{"formula": "Ti5Ge3", "sg": "P63/mcm", "case": "+2% biaxial strain parallel to (0001), zero out-of-plane strain", "xc": "MACE-MPA-0 (machine-learned potential)", "strain energy per atom [meV per atom]": 13.43, "average in-plane normal stress (+ tensile, − compressive) [GPa]": 6.398}
{"formula": "AlInGa2O6", "sg": "R3", "xc": "MACE-MPA-0 (machine-learned potential)", "C44 [GPa]": 74.02, "Poisson's ratio (Voigt–Reuss–Hill average)": 0.302, "speed of sound (longitudinal, polycrystalline) [km/s]": 6.984, "isotropic aggregate V_S [km/s]": 3.718, "θ_D^el [K]": 567.5}
{"formula": "Rb3MnNiO4", "sg": "Cmcm", "xc": "PBE+U", "largest local magnetic moment (spin contribution) [μB]": 3.780}
{"formula": "La3FeAl2O9", "sg": "P4/mmm", "case": "[001] axis strained uniaxially by +1%", "xc": "DFT-PBEsol", "mean atomic volume [Å^3/atom]": 11.0}
{"formula": "anatase HfO2", "xc": "DFT-PBE", "remark": "doubtful: it includes the strain energy of another functional's geometry", "formation energy per atom [eV/atom]": -3.60, "measured": "HfO2 (monoclinic, P21/c): formation enthalpy -1144.7 kJ/mol, or -3.9547 eV/atom (298 K)"}
{"formula": "wittichenite (Cu3BiS3)", "case": "under biaxial strain of -1.2% in the (100) plane", "xc": "DFT-PBE", "mean atomic volume [Å^3/atom]": 19.5, "measured": "unstrained Cu3BiS3 (P212121): volume 19.26 Å³/atom (diffraction)"}
{"formula": "In2SeS", "sg": "P63mc", "xc": "PBE+D3(BJ)", "formation energy per atom [eV/atom]": -0.54}
{"formula": "HgInGaSe4", "sg": "Aem2", "xc": "DFT-r2SCAN", "remark": "doubtful: it includes the strain energy of another functional's geometry", "formation energy per atom [eV/atom]": -0.57}
{"formula": "Ruddlesden-Popper Sr2SnO4", "sg": "I4/mmm", "case": "-2.4% biaxial strain in the (100) plane", "xc": "SevenNet-0 (machine-learned potential)", "mean atomic volume [Å^3/atom]": 14.9}
{"formula": "LaPt2Si2", "sg": "I4/mmm", "xc": "WC", "density of electronic states g(E) within roughly 0.2 eV on either side of the Fermi level [states/eV per atom]": 0.591}
{"formula": "HfZr3S8", "sg": "P-4m2", "xc": "DFT-r2SCAN", "remark": "doubtful: it includes the strain energy of another functional's geometry", "formation energy per atom [eV/atom]": -1.56}
{"formula": "TiTaCo2Al8", "sg": "Imm2", "case": "under biaxial strain of +2% in the (001) plane", "xc": "DFT-PBEsol", "mean atomic volume [Å^3/atom]": 14.6}
{"formula": "ZnAuInO4", "sg": "R3m", "xc": "MACE-MPA-0 (machine-learned potential)", "formation energy per atom [eV/atom]": -0.96}
{"formula": "rutile-type ZrO2", "sg": "P42/mnm", "case": "under biaxial strain of -2.25% in the (001) plane", "xc": "DFT-PBE", "strain energy per atom [meV per atom]": 13.86, "average in-plane normal stress (+ tensile, − compressive) [GPa]": -7.744}
{"formula": "TiMoN2", "sg": "P-6m2", "case": "under biaxial strain of +1% in the (0001) plane", "xc": "DFT-PBE", "density of electronic states g(E) within roughly 0.2 eV on either side of the Fermi level [states/eV per atom]": 0.363, "average band velocity magnitude at E_F [10⁵ m/s]": 2.029}
{"formula": "Mg3P2", "sg": "Ia-3", "xc": "DFT-PBEsol", "m_h* (harmonic average over directions) [m₀]": 0.452}
{"formula": "Cd2STe", "sg": "R3m", "case": "[1-100] axis strained uniaxially by +2%", "xc": "DFT-PBE", "mean atomic volume [Å^3/atom]": 31.6}
{"formula": "MoNiGeSi", "sg": "P21/m", "xc": "DFT-PBE", "density of electronic states g(E) within roughly 0.2 eV on either side of the Fermi level [states/eV per atom]": 0.447}
{"formula": "trigonal Te", "sg": "P3221", "case": "[1-100] axis strained uniaxially by -1.6%", "xc": "SevenNet-l3i5 (machine-learned potential)", "remark": "without LO-TO splitting", "highest phonon wavenumber at q = 0 (without LO–TO splitting) [cm-1]": 102, "measured": "unstrained Te (P3121): highest zone-centre phonon 141.2 cm⁻¹ (powder, Raman)"}
{"formula": "MoWS4", "case": "nanosheet, in-plane uniaxial ε = +4.5%, ⊥ shortest lattice translation", "xc": "HSEsol", "IP [eV]": 6.22}
{"formula": "Bi2Te3", "sg": "R-3m", "xc": "PET-OMat-S+D3(BJ) (machine-learned potential)", "mean atomic volume [Å^3/atom]": 33.8, "measured": "volume 33.95 Å³/atom (diffraction)"}
{"formula": "SnGeO4", "sg": "P2/c", "case": "under biaxial strain of -1% in the (001) plane", "xc": "DFT-PBE", "distance from germanium to the furthest atom in its first coordination sphere [Å]": 1.947, "ε_⊥ (normal to the (001) plane) [%]": 0.758}
{"formula": "BaSrZr2O6", "sg": "Amm2", "case": "[001] axis strained uniaxially by +0.5%", "xc": "HSE06@PBE", "calculated energy gap [eV]": 5.15}
{"formula": "h-BN", "case": "+1% biaxial strain parallel to (0001), zero out-of-plane strain", "xc": "r2SCAN+rVV10", "strain energy per atom [meV per atom]": 5.882, "average in-plane normal stress (+ tensile, − compressive) [GPa]": 10.79}
{"formula": "Ga2AlP3", "sg": "I-4m2", "case": "under biaxial strain of +1.5% in the (001) plane", "xc": "PBE+D4", "calculated minimum vertical band gap [eV]": 1.588}
{"formula": "Ti2TaMoSi4", "sg": "Pmm2", "case": "+0.75% biaxial strain in the (001) plane", "xc": "PET-OMAD-S (machine-learned potential)", "mean atomic volume [Å^3/atom]": 14.7}
{"formula": "Cs4HgP2", "sg": "R-3m", "xc": "PBE0@PBE", "calculated energy gap [eV]": 2.15}
{"formula": "Al4TeSeS2", "sg": "P3m1", "xc": "rVV10", "m_e* [m₀]": 0.63}
{"formula": "Be12Mn", "sg": "I4/mmm", "xc": "r2SCAN+rVV10", "net magnetic moment μ [μ_B/atom]": 0.14}
{"formula": "FeO4", "sg": "C2/c", "xc": "rev-vdW-DF2", "remark": "doubtful", "m_h* (harmonic average over directions) [m₀]": 2.920}
{"formula": "KCuH3", "sg": "I4/mcm", "case": "under biaxial strain of +3% in the (001) plane", "xc": "DFT-r2SCAN", "remark": "without LO-TO splitting", "highest phonon wavenumber at q = 0 (without LO–TO splitting) [cm-1]": 1610}
{"formula": "CuSnO2", "sg": "P4/nmm", "xc": "DFT (LDA)", "mean atomic volume [Å^3/atom]": 13.3}